Computed values

BeCdHgTe3 (P3m1, trigonal) | DFT (LDA) | volume 29.0 Å³ per atom
Hf2Ge2SeS (P4mm, tetragonal) | DFT (r2SCAN) | formation energy -1.11 eV per atom
VZrS3Se (Cm, monoclinic) | optPBE-vdW | density of states within about 0.2 eV of the Fermi level 0.486 states/eV per atom | spin polarisation near the Fermi level 93.70 % | largest spin moment on one atom 1.095 μB
InGaPSb (R3m, rhombohedral), under uniaxial strain of +3.6% in the [0001] direction, other dimensions fixed | DFT (r2SCAN) | lowest optical phonon at the zone centre (negative if imaginary) 36.97 cm⁻¹
MgPdNiIn (F-43m, cubic) | DFT (PBEsol) (remark: without LO-TO splitting) | highest zone-center phonon 266 cm⁻¹
Zr3Ir6FeCo2 (C2/m, monoclinic) | PET-OMat-S (machine-learned potential) (remark: not the ground state) | shear modulus (Hill average) 115.9 GPa | Young's modulus (Hill average) 297.2 GPa | highest zone-centre vibration of the computed cell 243.0 cm⁻¹ | energy of mixing from ZrIr2Co and ZrIr2Fe in the P4/mmm structure 1.581 meV/atom | Poisson's ratio (Hill average) 0.282 | longitudinal speed of sound in a polycrystal 5.072 km/s
NaHClBr (Cm, monoclinic) | DFT (r2SCAN) | calculated band gap 5.26 eV
TaPTe (C2/m, monoclinic) | DFT (PBEsol) (remark: doubtful: it relaxed to a cell whose proportions differ from the given one's by over 8%) | density of states within about 0.4 eV of the Fermi level 0.457 states/eV per atom | highest zone-centre vibration of the computed cell 333.6 cm⁻¹
L12 titanium trialuminide, [110], [001] shear strain component = +1.5% | PBEsol+DMFT | largest lasting moment of a d shell in the paramagnet 0.159 μB | largest instantaneous moment of a d shell 1.655 μB | mass enhancement of the quasiparticles 1.129
ScMoCr4 (F-43m) | vdW-DF2 | density of states within about 0.2 eV of the Fermi level 0.708 states/eV per atom
GaAl2BP4 (P3m1, trigonal), +0.5% isotropic strain within the (0001) plane | DFT (PBEsol) | energy relative to the unstrained cell 0.518 meV/atom | mean in-plane stress, positive in tension 0.995 GPa
NiAlAs (F-43m, cubic) | PET-OMat-S (machine-learned potential) | volume 15.2 Å³ per atom
Te4As3PCl4 (P3m1, trigonal) | HISS+SOC (remark: doubtful: it includes the strain energy of another functional's geometry) | energy of mixing from TeAsCl and TePCl in the P3m1 structure -6.685 meV/atom
Sc2GeSe (R-3m, rhombohedral) | SCAN | formation energy -1.40 eV per atom
Hf2Ge (I4/mcm, tetragonal), +1% axial strain in the [110] direction | OFR2 | density of states within about 0.2 eV of the Fermi level 0.354 states/eV per atom | energy relative to the unstrained cell 1.265 meV/atom | uniaxial stress, positive in tension 2.151 GPa
MAX-phase V2GeC | DFT (PBEsol) | volume 11.5 Å³ per atom
ordered Al0.25In0.75P (Cm, monoclinic) | DFT (r2SCAN) | calculated band gap 1.64 eV; vs experimental value: Al0.25In0.75P (alloy, P63mc): band gap = 2.05 eV (nanostructure, 300 K, cathodoluminescence)
BaIrPdO6 (P312, trigonal) | DFT (PBEsol) | formation energy -1.17 eV per atom
Au2InGaO4 (Pmma, orthorhombic) | PET-OMat-S (machine-learned potential) (remark: without LO-TO splitting) | highest zone-center phonon 637 cm⁻¹
B3PAsSb (Cm, monoclinic), +0.8% axial strain in the [100] direction | DFT (PBEsol) | lowest optical phonon at the zone centre (negative if imaginary) 146.3 cm⁻¹ | mean lattice thermal conductivity at 300 K 147.6 W/(m K) | mean lattice thermal conductivity at 300 K with a single isotope of each element 168.9 W/(m K)
cobalt monosilicide (CoSi) (C2/m, monoclinic) | DFT (PBEsol) (remark: doubtful: it relaxed to a cell whose proportions differ from the given one's by over 8%) | bulk modulus 198 GPa; vs experimental value: CoSi (P213): bulk modulus = 207 GPa
K2AuBr3Cl (Amm2, orthorhombic) | DFT (PBEsol) | volume 32.0 Å³ per atom
MgSc2HfN4 (P2/m, monoclinic) | DFT (r2SCAN) | mean distance from Sc to its 6 nearest neighbours 2.244 Å
ordered CdS0.5Se0.5 (I4_1/amd, tetragonal), at 2 GPa | hybrid DFT (HSE06) | lowest optical phonon at the zone centre (negative if imaginary) 48.72 cm⁻¹